DFT results

monoclinic ordered In0.5Ga0.25Al0.25N (Cm) was studied in LAK, where its calculated band gap equals 1.42 eV.
Within mBJ, hexagonal MgNa2Sn (P6_3/mmc) is found to have a calculated band gap of 0.42 eV.
Experiment gives unstrained CdGeP2 (I-42d) a band gap of 1.8 eV. Within r2SCAN meta-GGA, chalcopyrite cadmium germanium diphosphide (I-42d) (under uniaxial strain of -0.75% in the [100] direction) is found to have a calculated band gap of 1.26 eV.
A 2D slab of molybdenum(IV) telluride was studied in rVV10, where its calculated band gap equals 1.02 eV.
Within LAK, cubic AuInLu6 (Pm-3) is found to have a calculated band gap of 0.00 eV.
Within PBE+D3(BJ), trigonal ordered SnS0.5Se1.5 (P-3m1) (+1.5% equibiaxial strain in (0001)) is found to have a calculated band gap of 0.39 eV.
Within PW91, hexagonal Na2NbO4Zn (P-6m2) (in the unit cell of Na2ZnVO4) is found to have a calculated band gap of 0.00 eV.
WNi (P4/mmm) was studied in DFT (PBE), where its calculated band gap equals 0.00 eV.
Within DFT (PBE), La3YO6 (R-3) (-2% biaxial strain in the (0001) plane) is found to have a calculated band gap of 3.82 eV.
Within HSE06@PBE, monoclinic ordered Ge0.5Si2.5N4 (Pm) (+2.4% equibiaxial strain in (010)) is found to have a calculated band gap of 5.29 eV.
Within PBE0, Pb2YTaS6 (C2/m) is found to have a calculated band gap of 2.10 eV.
rhombohedral Al4NiPt3 (R3) (+0.5% equibiaxial strain in (0001)) was studied in r2SCAN meta-GGA, where its calculated band gap equals 0.00 eV.
CsCl-type LiHg (Pm-3m) (on the lattice of LiIn) was studied in DFT (PBEsol), where its calculated band gap equals 0.00 eV.
Within HSE06 hybrid DFT, cubic Ba2O6PaY (Fm-3m) is found to have a calculated band gap of 5.54 eV.
tetragonal magnesium hafnate (P4mm) was studied in HSE06 hybrid DFT, where its calculated band gap equals 3.57 eV.
monoclinic ordered GeS0.25Se0.625Te0.125 (Pm) (under uniaxial strain of -1% in the [100] direction) was studied in HSE06@PBE, where its calculated band gap equals 1.00 eV.
Mg2SnGeN4 (Pc) (-2% uniaxial strain along [001]) was studied in HSE06@PBE, where its calculated band gap equals 3.00 eV.
Experiment gives unstrained PdSi (B31, Pnma) a band gap of 0 eV (a metal, no gap). Within DFT (PBEsol), MnP-type PdSi (Pnma) (+2.4% biaxial strain in the (010) plane) is found to have a calculated band gap of 0.00 eV.
orthorhombic Hf3O8Sn (Amm2) was studied in PBEsol+U, where its calculated band gap equals 2.89 eV.
enargite-type copper(I) tetrathiophosphate (under +2.25% shear between [100] and [001]) was studied in PBE0, where its calculated band gap equals 2.91 eV.
In experiments on ZrO2 (Fm-3m), the band gap is 5.8 eV (cubic fluorite, indirect). cubic zirconium(IV) oxide (Fm-3m) was studied in HSE06@PBE, where its calculated band gap equals 5.41 eV.
trigonal CTaTi (P3m1) was studied in optB88-vdW, where its calculated band gap equals 0.00 eV.
In experiments on TiTe2 (P-3m1) at ambient pressure, the band gap is 0 eV (metallic, no gap). 1T-TiTe2 (P-3m1) (at 2 GPa) was studied in optB88-vdW, where its calculated band gap equals 0.00 eV.
cubic CoNbSn (F-43m) (-0.75% equibiaxial strain in (001)) was studied in GW (G0W0@PBE), where its calculated band gap equals 0.92 eV.
When GeS0.25Se0.75 (alloy, Pnma) is measured, the band gap is 1.27 eV (nanostructure, diffuse reflectance). Ge4SSe3 (Pm) (-2% biaxial strain in the (001) plane) was studied in HSE06@PBE, where its calculated band gap equals 0.71 eV.
orthorhombic S4SnZr (Imma) (in the unit cell of TiSnS4) was studied in DFT (PBE), where its calculated band gap equals 0.00 eV.
trigonal Ga2GeS7Sb2 (P3m1) was studied in HSE06 hybrid DFT, where its calculated band gap equals 0.81 eV.
rhombohedral GeO6Ti2Zn (R3) ((0001) in-plane biaxial strain of -3%, no out-of-plane cell relaxation) was studied in DFT (PBEsol), where its calculated band gap equals 0.97 eV.
Within HSEsol, trigonal Ga2InO6Sc (P-3m1) is found to have a calculated band gap of 3.72 eV.
tetragonal ordered Ru3Ge0.5Si0.5 (P4/mmm) was studied in RPBE, where its calculated band gap equals 0.00 eV.
Within AM05, cubic BaMoO3 is found to have a calculated band gap of 0.00 eV.
Within PBE0@PBE, trigonal ordered WS0.25Se1.75 (P3m1) (+1.2% equibiaxial strain in (0001)) (remark: doubtful: the step to a band edge, which was taken from another method's bands, may not hold here) is found to have a calculated band gap of 1.79 eV.